Simulation summary

rhombohedral Cd<sub>3</sub>Mg<sub>2</sub>Te<sub>5</sub> in R3m, #160 by DFT (PBEsol) => volume 34 Å³/atom
rhombohedral Sc<sub>4</sub>AgNi<sub>2</sub>Hg in R-3m, #166 by r2SCAN+rVV10 => calculated band gap 0.0 eV
LuHfTi2N4 in P2/m by DFT (PBEsol) => volume 11 Å³/atom
tetragonal WZn<sub>7</sub> in I4/mmm, #139 by r2SCAN meta-GGA => density of states within about 0.2 eV of the Fermi level 0.230 states/eV per atom
monoclinic Hf<sub>3</sub>Ni<sub>4</sub>Zn<sub>2</sub> in C2/m, #12 by HSE06 hybrid DFT => volume 15 Å³/atom
tetragonal FeNi<sub>2</sub>Al<sub>4</sub> in I4/mmm, #139 by r2SCAN meta-GGA => density 5.043 g/cm³, mean distance to the nearest neighbour 2.468 Å, lattice constant a 5.655 Å, lattice constant c 5.790 Å, mean distance from the Ni site to its 8 nearest neighbours 2.468 Å
orthorhombic Al<sub>3</sub>B<sub>4</sub>N<sub>5</sub>As<sub>2</sub> in Imm2, #44 by AM05 => density of states within about 0.4 eV of the Fermi level 0.108 states/eV per atom
tetragonal Sr<sub>2</sub>PdH<sub>4</sub> in I4/mmm, #139 by r2SCAN meta-GGA => volume 15 Å³/atom
B20 cobalt monosilicide in P2<sub>1</sub>3, #198, -1% axial strain in the [111] direction by MACE-MPA-0 (machine-learned potential) => volume 11 Å³/atom
tetragonal Ba<sub>2</sub>Al<sub>2</sub>O<sub>5</sub> in P4/mmm, #123, at p = 20 GPa by HSE06 hybrid DFT => mean electron mass 0.64 m_e
tetragonal CrFe<sub>5</sub>Al<sub>2</sub> in I4/mmm, #139 by DFT (PBEsol) => net moment 0.5 μB/atom
monoclinic Mn<sub>3</sub>Fe<sub>3</sub>Pd<sub>2</sub>Ni<sub>4</sub> in P2/m, #10 by OFR2 => net moment 1.9 μB/atom
rhombohedral PbSn<sub>4</sub>S<sub>5</sub> in R-3m, #166, +2.4% axial strain in the [0001] direction by PET-OMat-S (machine-learned potential) => energy relative to the unstrained cell 1.820 meV/atom, uniaxial stress, positive in tension 0.998 GPa
Ag2CdZn3Ga2S8 in P1, -3% uniaxial strain along [010] by DFT (PBEsol) => hole mass (harmonic mean over directions) 0.439 m_e, energy relative to the unstrained cell 4.192 meV/atom, uniaxial stress, positive in tension -2.014 GPa
B1 cadmium(II) oxide, ε<sub>biax</sub> = +1% in the (001) plane by HSE06 hybrid DFT (remark: doubtful) => calculated band gap 0.8 eV; vs experiment: unstrained CdO (Fm-3m): band gap 0.8 eV
orthorhombic Ni<sub>2</sub>In in Pnma, #62 by r2SCAN meta-GGA => volume 14 Å³/atom; vs experiment: Ni2In (P63/mmc): volume 13.56 Å³/atom (diffraction)